Crystal, Symmetry, System, Theory, Remark, Result, measured
BaPbHf2O6, "P4/mmm, #123", -, HSE03, -, theoretical lowest direct bandgap 4.627 eV, -
tetragonal BTO, -, under biaxial strain of +1% in the (110) plane, HSE06, -, theoretical lowest direct bandgap 3.753 eV, "unstrained BaTiO3 (tetragonal, P4mm): smallest direct gap = 3.13 eV (single crystal, 298 K, from k^2 extrapolation, optical absorption edge)"
CdHgZnSe3, "P3m1, #156", -, HSE06, -, theoretical lowest direct bandgap 0.478 eV, -
PbSnHfTiO6, "F-43m, #216", at a pressure of 3 GPa, PBE, -, theoretical lowest direct bandgap 2.114 eV, -
InAsNi2O6, "R3, #146", -, HSEsol, -, theoretical lowest direct bandgap 2.567 eV; highest spin moment of any atom 1.676 Bohr magnetons, -
lanthanum lutetium oxide, "P3m1, #156", under biaxial strain of +1% in the (0001) plane, HSE06@PBE, -, theoretical lowest direct bandgap 6.245 eV, "LaLuO3 (Pnma): optical gap = 5.6 eV (at an unstated temperature, on a single crystal)"
BaAg2ZrTe4, "Cmm2, #35", "+3% [100] uniaxial strain, lateral dimensions fixed", HSE03, -, theoretical lowest direct bandgap 1.986 eV, -
GaLuO3, "Cm, #8", -, vdW-DF-cx, "doubtful: the cells may differ in a second way, such as a distortion that only some of them made, so their differences needn't come from the stated change", theoretical lowest direct bandgap 2.646 eV, -